DFT results

HfPtS4 (P2/m), +2% biaxial strain in (100), no Poisson relaxation | PBE0@PBE | computed direct band gap 2.527 eV
zinc-blende gallium antimonide, under uniaxial strain of +2% in the [111] direction | PBE | strain energy E_s 2.904 meV atom⁻¹ | uniaxial stress (tension positive) 1.680 GPa
ordered W0.25Mo0.75S2 (P-6m2), +2% biaxial strain in (0001), no Poisson relaxation | GFN1-xTB (tight binding) (remark: doubtful: it relaxed to a cell whose proportions differ from the given one's by over 8%) | electron effective mass 0.81 m₀
BaMg4Si3 (P4/mmm) | r²SCAN+rVV10 | density of states within about 0.2 eV of the Fermi energy 0.109 states/eV per atom | modulus of rigidity (Hill average) 48.11 GPa | modulus of elasticity (Hill average) 112.4 GPa | c11 119.7 GPa | c12 23.62 GPa | c13 28.00 GPa
Ir2B3 (C2/m), under uniaxial strain of +1.5% in the [001] direction | LDA | density of states within about 0.2 eV of the Fermi energy 0.312 states/eV per atom
BeZnSnGeP4 (I-4), under +1.5% shear between [001] and [110] | PBEsol | electron effective mass 0.46 m₀
molybdenum monocarbide (MoC) (P6_3/mmc) | optB88-vdW | density of states within about 0.2 eV of the Fermi energy 0.369 states/eV per atom | mean Fermi speed 4.222 10⁵ m/s
stannite copper cadmium tin sulfide | PBEsol | cell volume per atom 21 Å^3/atom
ordered Si2.5Ge0.5N4 (Cc), +2% biaxial strain in (001), no Poisson relaxation | PBEsol | computed direct band gap 3.792 eV
rock-salt PbSe (Fm-3m), +1.6% uniaxial strain along [110] | GFN1-xTB (tight binding) | strain energy E_s 1.318 meV atom⁻¹ | uniaxial stress (tension positive) 1.040 GPa
GeSiO4 (C2), at 12 GPa | PBE0@PBE | computed direct band gap 7.061 eV
AgLiClBr (P3m1), under biaxial strain of +1% in the (10-10) plane | PET-OMAD-S (machine-learned potential) (remark: without LO-TO splitting) | highest phonon wavenumber at q = 0 (without LO–TO splitting) 274 cm^-1
Ga5AlN6 (Cm), under biaxial strain of -1.2% in the (001) plane | PET-OMAD-S (machine-learned potential) | strain energy E_s 4.281 meV atom⁻¹ | average in-plane normal stress (+ tensile, − compressive) -5.176 GPa
SnPtS4 (P-3m1), under biaxial strain of +2% in the (0001) plane | r²SCAN+rVV10 | strain energy E_s 9.634 meV atom⁻¹ | average in-plane normal stress (+ tensile, − compressive) 3.624 GPa
ordered CuAlS1.5Se0.5 (C2) | vdW-DF-C09 | formation energy -0.9 eV per atom
ordered MoTe0.75S1.25 (Cm) | LDA | harmonic mean of the directional hole effective masses 1.080 m₀
ordered PbHf0.5Ti0.5O3 (R3m) | PBE+U | electron effective mass 0.30 m₀
cubic silver oxide | PBE+D3 (remark: without LO-TO splitting) | highest phonon wavenumber at q = 0 (without LO–TO splitting) 523 cm^-1; vs measured: highest zone-centre phonon = 540 cm⁻¹ (powder, 300 K, far-infrared absorption)
w-boron nitride (P6_3mc), under uniaxial strain of +3% in the [0001] direction | r2SCAN | ε_s 7; vs measured: unstrained BN (phase not stated): static permittivity = 7.1 (298 K, from infrared measurement)
Hf3MoN4 (Pmn2_1), under uniaxial strain of +1.6% in the [001] direction | LDA | maximum first-shell bond length around molybdenum 2.274 Å | average lateral strain -0.335 %
La4PO4Cl (C2/m) | SevenNet-0 (machine-learned potential) | cell volume per atom 21 Å^3/atom
YGaAl4N6 (Cm), under biaxial strain of -0.5% in the (001) plane | rev-vdW-DF2 (remark: doubtful) | harmonic mean of the directional hole effective masses 3.119 m₀
ordered In0.5Ga0.25Al0.25As (Cm) | HSE06 | computed band-gap energy 0.8 eV
Li2PbMgP2O8 (P-3) | CHGNet 0.3.0 (machine-learned potential) | cell volume per atom 11 Å^3/atom